{"formula": "PtO2", "sg": "Fm-3m", "expt.": "PtO2 (P-3m1): band gap = 1.3 eV (film, optical)", "xc": "HSE06", "computed band gap [eV]": 0.00}
{"formula": "tetragonal LaBiGa2O6", "sg": "No. 121", "xc": "HSE06@PBE", "computed band gap [eV]": 3.72}
{"formula": "tetragonal Pb3Au2O5F2", "sg": "No. 139", "xc": "PBEsol", "computed band gap [eV]": 0.00}
{"formula": "CuPt-ordered Ga0.5Al0.5As", "case": "-4.5% [0001] uniaxial strain", "xc": "WC", "computed band gap [eV]": 0.31}
{"formula": "2H-WSe2", "expt.": "band gap = 1.22 eV (indirect)", "xc": "HSE06", "computed band gap [eV]": 1.44}
{"formula": "orthorhombic CrAl2B2", "sg": "No. 44", "xc": "r²SCAN", "computed band gap [eV]": 0.00}
{"formula": "tetragonal Ca2In3As3", "sg": "No. 99", "case": "-1% [110] uniaxial strain", "xc": "PBEsol", "computed band gap [eV]": 0.00}
{"formula": "Bi2S3", "case": "sheet, +6% uniaxial strain along a shortest lattice vector, other dimensions held", "xc": "PBEsol", "computed band gap [eV]": 0.66}